hybrid DFT (HSE06) gives xenotime YPO4 (I4_1/amd) a computed smallest direct band-gap energy Eg,dir of 8.04 eV. Experiment gives it an optical gap of 8.55 eV (powder, 7 K, exciton peak in VUV luminescence excitation spectrum). hybrid DFT (HSE06) gives KPbCoO4 (P2/c) a computed smallest direct band-gap energy Eg,dir of 3.01 eV. hybrid DFT (HSE06) predicts that rhombohedral ZnIn2S4 has a computed smallest direct band-gap energy Eg,dir of 1.02 eV. Experiment gives ZnIn2S4 (R3m) a band gap of 2.99 eV (single crystal, 91 K, optical absorption). hybrid DFT (HSE06) predicts that RaHfS3 (P63/mmc) has a computed smallest direct band-gap energy Eg,dir of 1.08 eV.